Formula, Case, observed, Functional, Remark, Highest phonon wavenumber at q = 0 (without LO–TO splitting) [1/cm]
chalcopyrite AgGaSe2, at 3 GPa, AgGaSe2 (I-42d) at ambient pressure: highest zone-centre phonon 252.1 cm⁻¹ (polarised infrared spectroscopy), HSE06 hybrid DFT, without LO-TO splitting, 261